Calculated properties

AlBiSe (space group P2₁/m) (-2.4% strain applied along the [010] axis) was studied in rVV10 (remark: without LO-TO splitting), where its highest zone-center phonon frequency equals 370 cm⁻¹.

In the lab, BiSBr (Pnma) shows a volume of 26.00 Å³/atom (diffraction). Within rev-vdW-DF2, BiSBr (space group P3m1) is found to have a volume of 30 Å³ per atom.

TaWMo2N4 (space group Amm2) was studied in DFT-PBEsol, where its resistivity at 300 K equals 39 μΩ cm.

Within PET-OMAD-S (machine-learned potential), ordered HgSe₀.₃₇₅Te₀.₆₂₅ (space group P3m1) is found to have a bulk modulus of 43 GPa.

Within r2SCAN+SOC, Pd₅PtCu₂ (space group I4/mmm) is found to have a volume of 14 Å³ per atom.

Ca₂PtGaO₆ (space group R-3) (at 16 gigapascals) was studied in hybrid DFT (HSE06), where its calculated band gap equals 0.0 eV.

ZrNiSb (space group P6₃mc) (in the TiNiSb lattice) was studied in DFT-PBEsol, where its resistivity at 300 K equals 47 μΩ cm.

Co4GaAl3 (space group Pmmm) was studied in DFT-PBEsol, where its density of states within about 0.4 eV of the Fermi level equals 0.533 states/eV per atom, its shear modulus (Hill average) equals 113.7 GPa, its Young's modulus (Hill average) equals 286.0 GPa, its Poisson's ratio (Hill average) equals 0.257, its longitudinal speed of sound in a polycrystal equals 7.000 km/s and its transverse speed of sound in a polycrystal equals 4.001 km/s.

TaTi₂Fe₃Co₃Si₃ (space group Imm2) was studied in PET-OMat-S (machine-learned potential), where its transverse speed of sound in a polycrystal equals 3.457 km/s and its elastic Debye temperature equals 502.0 K.

HgTe (space group P3221) (+2% biaxial strain in the (11-20) plane, other dimensions held) was studied in hybrid DFT (HSE06), where its mean distance to the nearest neighbour equals 2.687 Å, its shortest distance from Hg to its first shell of neighbours equals 2.687 Å and its longest distance from Hg to its first shell of neighbours equals 2.689 Å.

Within DFT-PBEsol, MgZr2Rh (space group P4mm) (at 6 GPa) is found to have a volume of 18 Å³ per atom.

Within PET-OMat-S (machine-learned potential), chalcopyrite CdSnAs₂ is found to have a volume of 30 Å³ per atom.

Within DFT-PBEsol, antiperovskite Sr₃SnO (space group Pm-3m) (remark: without LO-TO splitting) is found to have a highest zone-center phonon frequency of 250 cm⁻¹.

Experimentally, unstrained BeO (P42/mnm) has a volume of 6.97 Å³/atom (diffraction). Within DFT (r2SCAN), BeO (space group P4₂/mnm) (under biaxial strain of -1.2% in the (001) plane) is found to have a volume of 7 Å³ per atom.

Within DFT (r2SCAN), ordered Mg₀.₇₅Hg₀.₂₅S (space group P-43m) (-1.5% strain applied along the [001] axis) is found to have a density of 3.576 g/cm³, a mean distance to the nearest neighbour of 2.461 Å, a shortest distance from Mg to its first shell of neighbours of 2.445 Å, a longest distance from Mg to its first shell of neighbours of 2.445 Å and a mean transverse strain of 0.628 %.

Within PET-MAD-S 1.6 (machine-learned potential), ordered Mo₀.₅W₀.₅S₃ (space group C2/m) is found to have a formation energy of -0.4 eV per atom.

Within DFT-PBEsol, ordered InP₀.₅As₀.₅ (space group P2₁/m) is found to have a bulk modulus of 55 GPa.

Within PET-OMAD-S (machine-learned potential), Te (space group R-3) (at 0.5 gigapascals) is found to have a lowest optical phonon at the zone centre (negative if imaginary) of 75.81 cm⁻¹.

Within HSE06+D3, ordered GaTe₀.₅Se₀.₅ (space group R3m) (under biaxial strain of +3% in the (0001) plane) is found to have a lattice constant a of 4.044 Å, a lattice constant c of 24.60 Å, a density of 4.948 g/cm³, a mean distance to the nearest neighbour of 2.527 Å, a shortest distance from Se to its first shell of neighbours of 2.551 Å and a longest distance from Se to its first shell of neighbours of 2.551 Å.

Within hybrid DFT (HSE06), ordered Sc₀.₂₅Ga₀.₅Al₀.₂₅N (space group Amm2) (+0.75% strain applied along the [100] axis) is found to have a calculated band gap of 3.6 eV.

Within MACE-MPA-0 (machine-learned potential), 2H-AuAlO₂ (space group P6₃/mmc) (remark: without LO-TO splitting) is found to have a highest zone-center phonon frequency of 648 cm⁻¹.

ordered YAl₀.₇₅Ga₀.₂₅O₃ (space group P-1) was studied in DFT (r2SCAN), where its volume equals 10 Å³ per atom.

ordered W₂Al₀.₂₅Ga₀.₇₅ (space group Immm) was studied in DFT (r2SCAN), where its volume equals 15 Å³ per atom.

LuAl (space group Pm-3m) was studied in hybrid DFT (HSE06), where its elastic constant C44 equals 79.02 GPa and its Poisson's ratio (Hill average) equals 0.242.

Mg₅TiSn₂ (space group C222) was studied in optB86b-vdW, where its net magnetic moment equals 0.1 μB per atom.

Ba₂Ca₂As₂O (space group I4/mmm) was studied in WC, where its mean electron effective mass equals 0.17 electron masses.

Within hybrid DFT (HSE06), Cd₄LaY (space group F-43m) (in the Mg₄LaY lattice) is found to have a density of states within about 0.2 eV of the Fermi level of 0.645 states/eV per atom.

Within PBEsol0, ZnGa₂SnN₄ (space group I-42m) is found to have a calculated band gap of 2.5 eV.

Within r2SCAN+rVV10, Pd2Cu2InSn (space group I4mm) (+1.6% biaxial strain in the (110) plane) is found to have a density of states within about 0.2 eV of the Fermi level of 0.364 states/eV per atom, an energy relative to the unstrained cell of 5.253 meV/atom and a mean in-plane stress, positive in tension of 3.153 GPa.

Within PBEsol+SOC, MoPt2 (space group Immm) (-1.5% uniaxial strain along [100], other dimensions held) is found to have a calculated band gap of 0.0 eV.

Within DFT-PBEsol, Sc₂O (space group P6₃mc) (in the Sc₂N lattice) is found to have a resistivity times mean free path, ρλ (along c) of 15.64 10⁻¹⁶ Ω m².

SrCdO₂ (space group P4/mmm) (in the SrCaO₂ lattice) was studied in MN12-SX, where its calculated smallest direct gap equals 2.006 eV.